{"formula": "HfTiPd2W2", "sg": "Imm2", "case": "+2.25% uniaxial strain along [010]", "xc": "rev-vdW-DF2", "volume [Å³/atom]": 17.1}
{"formula": "AlZr2Mg2", "sg": "I4/mmm, no. 139", "xc": "HSE12", "lowest optical phonon frequency at Γ (imaginary shown as negative) [cm-1]": 106.0}
{"formula": "B1 CaO", "case": "strained +1.5% in shear between [110] and [001]", "xc": "PET-OMAD-S (machine-learned potential)", "E(ε) − E(0) [meV atom⁻¹]": 0.699, "shear stress τ [GPa]": 1.104}
{"formula": "InZnNbHf", "sg": "P4mm, no. 99", "xc": "DFT-PBEsol", "bulk modulus B0 [GPa]": 131}
{"formula": "BiCaS2Br", "sg": "C2/m, no. 12", "case": "(010)-plane biaxial strain: +3%", "xc": "DFT-r2SCAN", "computed band gap Eg [eV]": 2.35}
{"formula": "Ga2Ni2RuCuCr2", "sg": "C222, no. 21", "xc": "PET-OMat-S (machine-learned potential)", "remark": "not the ground state", "bulk modulus B0 [GPa]": 146}
{"formula": "Al2Rh3Fe", "sg": "P4/mmm, no. 123", "case": "uniaxial strain ∥ [100]: -1.5%", "xc": "DFT-PBEsol", "lowest optical phonon frequency at Γ (imaginary shown as negative) [cm-1]": 120.0}
{"formula": "Hf3Nb5Ru4", "sg": "I4/mmm", "case": "+2% uniaxial strain along [001], other dimensions held", "xc": "DFT-HSE06", "density of states within about 0.4 eV of the Fermi energy [states/eV per atom]": 0.440}
{"formula": "Ta4Nb4NiPd3", "sg": "I4mm", "case": "at 3 GPa", "xc": "PET-OMAD-S (machine-learned potential)", "lowest optical phonon frequency at Γ (imaginary shown as negative) [cm-1]": 49.12}
{"formula": "Ag2PdLiZr8", "sg": "I4/mmm, no. 139", "case": "strained +3% in shear between [100] and [001]", "xc": "PET-OMat-S (machine-learned potential)", "lowest optical phonon frequency at Γ (imaginary shown as negative) [cm-1]": 63.55}
{"formula": "InSc2Mg", "sg": "P4/mmm, no. 123", "xc": "DFT-PBEsol", "lowest optical phonon frequency at Γ (imaginary shown as negative) [cm-1]": 136.9}
{"formula": "InTi2LaC", "sg": "P4/mmm, no. 123", "xc": "DFT-HSE06", "heat of formation [eV/atom]": -0.27}
{"formula": "ZrIrBi", "sg": "F-43m", "xc": "HSE12", "computed band gap Eg [eV]": 1.13}
{"formula": "Ag2LaCd", "sg": "R-3m, no. 166", "xc": "DFT (LDA)", "density of states within about 0.2 eV of the Fermi energy [states/eV per atom]": 0.756, "average Fermi velocity [10⁵ m/s]": 4.687}
{"formula": "FeNaO3", "sg": "R-3c, no. 167", "xc": "DFT-HSE06", "remark": "not the ground state", "heat of formation [eV/atom]": -0.97}
{"formula": "dolomite-type MgSrC2O6", "case": "(0001)-plane biaxial strain: -1%", "xc": "DFT-HSE06", "computed smallest direct gap [eV]": 7.298}
{"formula": "Zn2Mg3S3Se2", "sg": "R3m, no. 160", "case": "cell parameters taken from Cd3Zn2S3Se2", "xc": "DFT-PBEsol", "remark": "without LO-TO splitting", "highest optical phonon frequency at Γ [cm-1]": 360}
{"formula": "BN", "sg": "Fmm2", "case": "+5.4% shear strain between [001] and [010]", "xc": "DFT-HSE06", "computed smallest direct gap [eV]": 5.947, "expt.": "BN (hexagonal (layered), P63/mmc): smallest direct gap 6.42 eV (film, 300 K, photocurrent excitation spectroscopy)"}
{"formula": "AlGa2As3", "sg": "I-4m2, no. 119", "case": "at 1 gigapascals", "xc": "PET-OMat-S+D3(BJ) (machine-learned potential)", "volume [Å³/atom]": 22.6}
{"formula": "AlGa3N3As", "sg": "Pm, no. 6", "xc": "SCAN", "computed band gap Eg [eV]": 0.00}
{"formula": "ordered Sn0.5Ge0.25Si0.25", "sg": "Pmm2, no. 25", "xc": "DFT (LDA)", "remark": "without LO-TO splitting", "highest optical phonon frequency at Γ [cm-1]": 354}
{"formula": "Ir2Hf2Ca", "sg": "I4/mmm, no. 139", "xc": "optB88-vdW", "density of states within about 0.2 eV of the Fermi energy [states/eV per atom]": 0.656}
{"formula": "ZnZr3N4", "sg": "I4/mmm", "xc": "MACE-MPA-0 (machine-learned potential)", "heat of formation [eV/atom]": -1.29}
{"formula": "Zn2NbHf", "sg": "Fm-3m, no. 225", "xc": "DFT (LDA)", "computed band gap Eg [eV]": 0.00}
{"formula": "Zn4BeS4Se", "sg": "R3m, no. 160", "xc": "DFT-PBEsol", "electron effective mass [m_0]": 0.18}
{"formula": "ScCuSe2", "sg": "P-421m", "xc": "r2SCAN+D3(BJ)", "electron effective mass [m_0]": 0.50}
{"formula": "BiIn2Ni4Ti4Sb", "sg": "I-4, no. 82", "case": "(001)-plane biaxial strain: -1.5%", "xc": "DFT (LDA)", "volume [Å³/atom]": 16.4}
{"formula": "CdZnBeS2Se", "sg": "P2_1, no. 4", "xc": "SG4", "directionally averaged hole effective mass (harmonic mean) [m_0]": 0.381}
{"formula": "cubic perovskite SrSiO3", "case": "at 15 gigapascals", "xc": "AM05", "low-frequency dielectric constant": 14.5, "expt.": "SrSiO3 (C2/c) at ambient pressure: static permittivity 7 (approximate value)"}
{"formula": "ordered Mo0.75W0.25S3", "sg": "P4, no. 75", "xc": "rVV10", "directionally averaged hole effective mass (harmonic mean) [m_0]": 1.372, "Voigt–Reuss–Hill shear modulus [GPa]": 16.43, "polycrystalline Young's modulus (Hill) [GPa]": 42.86, "maximum zone-centre phonon frequency ω_max of the modelled cell [cm-1]": 532.8, "Poisson's ratio (Hill)": 0.304}
{"formula": "GaAlTe5", "sg": "I-4, no. 82", "xc": "PBEsol+D3(BJ)-ATM", "heat of formation [eV/atom]": -0.22}
{"formula": "Cu2AgRh", "sg": "Pmm2, no. 25", "xc": "DFT-PBEsol", "computed band gap Eg [eV]": 0.00}